Computed values

Calculations on a two-dimensional (2D) nanosheet of WSeTe in P63mc, no. 186 (1 layer) with HSE06@PBE (remark: doubtful) yield an electron affinity of 3.62 eV. With revPBE, we obtain for Sc2AlInN4 in Pmm2, no. 25 (remark: doubtful: it includes the strain energy of another functional's geometry) an energy of formation of -0.87 eV per atom. Calculations on NaCl-type lithium bromide with DFT-PBEsol yield a volume of 19.8 Å³ per atom. In the lab, LiBr (Fm-3m) shows a volume of 20.81 Å³/atom (diffraction). With DFT-PBE, we obtain for a (0001) slab of Fe2O3 (iron(III) oxide) in R-3c, no. 167 (8.8 Å film) a density of states within about 0.2 eV of the Fermi level of 0.765 states/eV per atom, a spin polarisation near the Fermi level of -94.10 % and a largest spin moment on one atom of 3.448 μB.